Computed values

rhombohedral perovskite LaCuO3 by r²SCAN => volume 11 Å³ per atom [lab value: volume = 11.54 Å³/atom (diffraction)]
LiTaS3 in #62, +3% biaxial strain in the (010) plane by r²SCAN => volume 20 Å³ per atom